Computed values

- BiNb6Sb (Pm-3): r²SCAN cell volume per atom 18.8 Å3/atom
- TiOSe (F-43m): GGA-PBE cell volume per atom 15.8 Å3/atom
- MnFeAs (P4/nmm), +3% uniaxial strain along [110]: GGA-PBE cell volume per atom 13.8 Å3/atom; vs experiment: unstrained MnFeAs (P4/nmm): volume = 14.00 Å³/atom (diffraction)
- corundum-type diindium trioxide (R-3c), +0.75% [11-20] uniaxial strain: GGA-PBEsol a 5.516 Å, unit cell dimension c 14.52 Å, calculated density 7.195 g/cc, average nearest-neighbour interatomic distance 2.133 Å, minimum distance from O to its nearest neighbors 2.133 Å, first-shell O bond distance (max.) 2.267 Å; vs experiment: unstrained In2O3 (corundum type, R-3c): a = 5.49, c = 14.52 Å; unstrained In2O3 (α, corundum, R-3c): density = 7.3115 g/cm³
- Al6Ni2Ru (P-3m1): PET-OMat-S (machine-learned potential) bulk elastic modulus 113 GPa
- Au2PbP2 (Cmcm), +1.5% biaxial strain in the (010) plane, other dimensions held: r²SCAN near-Fermi-level density of states (DOS, window half-width ≈ 0.2 eV) 0.344 states/eV per atom
- stannic sulfide (SnS2), 2D sheet: GGA-PBE a 3.694 Å, average nearest-neighbour interatomic distance 2.595 Å, thickness between the outermost atoms 2.956 Å
- HfWV2N4 (P3m1): GGA-PBEsol calculated density 11.22 g/cc, average nearest-neighbour interatomic distance 2.112 Å, a 2.838 Å, unit cell dimension c 22.07 Å, average distance from the V site to its 6 nearest neighbors 2.090 Å
- PtMgSr3O6 (R-3c), -0.8% [1-100] uniaxial strain: DFT-LDA strain energy per atom 0.526 meV/atom, uniaxial tensile stress (negative in compression) -1.447 GPa
- Nb3Ta3CN2 (P3m1): GGA-PBEsol cell volume per atom 13.4 Å3/atom
- PbSi4CGe4 (Imm2), +2% biaxial strain parallel to (001): r²SCAN a 3.854 Å, unit-cell parameter b 3.993 Å, unit cell dimension c 27.36 Å, calculated density 4.907 g/cc, average nearest-neighbour interatomic distance 2.333 Å, minimum distance from C to its nearest neighbors 2.103 Å
- Cu3Ni2 (C2/m), -3% [100] uniaxial strain: GGA-PBEsol cell volume per atom 10.8 Å3/atom
- ReMo3S8 (Pmm2): PBE+D3(BJ) formation energy from the elements -0.86 eV/atom
- AgNb (Pmma): rev-vdW-DF2 formation energy from the elements 0.28 eV/atom
- Pb3C2Ge (P3m1): MACE-MPA-0 (machine-learned potential) cell volume per atom 22.8 Å3/atom
- InNbS4 (I-4): GGA-PBEsol (remark: without LO-TO splitting) highest optical phonon frequency at Γ 418 cm-1
- ZnCd5S5Se (P2): HSE calculated E_gap 2.18 eV
- YLaSiGeO7 (P1), +3.6% biaxial strain in the (010) plane, other dimensions held: GGA-PBE CBM effective mass 0.49 m_e
- Ni2GeSi (Pmn21), on the lattice of Pd2GeSi: GGA-PBEsol average nearest-neighbour interatomic distance 2.411 Å, average distance from the Ni site to its 10 nearest neighbors 2.691 Å
- ordered Ge0.25Si0.75 (P3m1), ε_biax = +3% in the (0001) plane, all other strains zero: DFT-LDA (remark: doubtful: the gap is so narrow that the bands may be inverted) hole eff. mass (directional harmonic avg.) 0.167 m_e
- FeCoB2 (Pmn21), -1.5% biaxial strain in the (010) plane: GGA-PBEsol first-shell Co bond distance (max.) 2.111 Å, strain along the (010) plane normal 1.901 %
- Al4Ni3 (C2/m), at the lattice parameters of Ni3Sn4: GGA-PBEsol average nearest-neighbour interatomic distance 2.480 Å, average distance from the Al site to its first coordination shell 2.604 Å
- CoNiAl2 (Pmm2), -0.5% uniaxial strain along [001]: SCAN near-Fermi-level density of states (DOS, window half-width ≈ 0.2 eV) 0.501 states/eV per atom, Fermi-surface average of vF 3.746 10⁵ m/s
- Li2VCrO4 (C2/m): DFT-LDA calculated E_gap 0.00 eV